First-principles data

formula & symmetry & case & method & remark & net magnetization [μ_B/atom] & experiment \\
\hline
C$_{8}$H$_{20}$AsLiO$_{4}$ & C2/c, monoclinic & at 3 GPa & r²SCAN+D3(BJ) & - & 0.1 & - \\
Na$_{2}$Mn$_{3}$Cl$_{8}$ & R$\bar{3}$m, rhombohedral & spins up-up-down & AM05 & - & 0.4 & - \\
Ti$_{3}$VO$_{8}$ & C222, orthorhombic & -0.75% biaxial strain in the (100) plane & DFT (PBEsol) & - & 0.1 & - \\
NbFeBC & P4/nmm, tetragonal & on the lattice of HfFeBC & LDA+SOC & - & 0.4 & - \\
La$_{2}$NiGaO$_{6}$ & C2/m, monoclinic & spins alternating (010) planes & GAM & - & 0.0 & - \\
CrTa$_{2}$CN$_{2}$ & I4/mmm, tetragonal & - & DFT (r2SCAN) & - & 0.4 & - \\
L10 NiFe & P4/mmm, tetragonal & - & hybrid DFT (HSE06) & - & 1.8 & Fe0.5Ni0.5 (alloy, Fm-3m): saturation moment per atom = 1.65 μB (magnetisation) \\
NbCo$_{2}$Pb & Fm$\bar{3}$m, cubic & on the lattice of NbCo2Sn & hybrid DFT (HSE06) & - & 0.7 & - \\
FeNiAg$_{2}$ & P4mm, tetragonal & on the lattice of FeNiCu2 & optPBE-vdW & - & 0.7 & - \\
MnPt$_{3}$Co$_{2}$ & Pmm2, orthorhombic & - & v2-sregTM & - & 1.4 & - \\
Mn2S3 & R-3c & at 6 GPa & HSE12 & - & 0.0 & - \\
MnCo$_{7}$ & Fm$\bar{3}$m, cubic & -1% biaxial strain in the (110) plane & DFT (PBEsol) & doubtful & 1.6 & - \\
HfMn$_{2}$Cu & P4/mmm, tetragonal & - & WC & - & 1.1 & - \\
UPd5Al2 & I4/mmm & +0.75% biaxial strain in the (110) plane & PBEsol+SOC & - & 0.2 & - \\
FeAlSn & I4mm, tetragonal & +2.25% biaxial strain in the (001) plane, other dimensions held & vdW-DF-cx & - & 0.3 & - \\
CoAuAgIn & I-4m2 & - & AM05 & - & 0.0 & - \\
NdCuGa$_{3}$ & I4mm, tetragonal & - & HSE12 & - & 0.6 & - \\
Pd3NiAu2 & P4/mmm & spins alternating (001) planes & DFT (PBEsol) & - & 0.0 & - \\
ReCo$_{3}$ & P6$_{3}$/mmc, hexagonal & - & DFT (PBEsol) & - & 0.1 & - \\
IrPtCo$_{6}$Si$_{4}$ & Pm, monoclinic & +0.5% biaxial strain in the (001) plane & DFT (PBEsol) & - & 0.2 & - \\
CoHgF2 & R-3m & spins up-up-down-down & AM05 & - & 0.0 & - \\
Heusler CrNi$_{2}$Al & - & - & PBEsol+SOC & - & 0.8 & - \\
Cu$_{2}$Cr$_{3}$VS$_{8}$ & R$\bar{3}$m, rhombohedral & - & DFT (PBEsol) & - & 0.6 & - \\
Pt$_{2}$FePd & Imm2, orthorhombic & on the lattice of Pt2FeCo & DFT (PBEsol) & - & 0.9 & - \\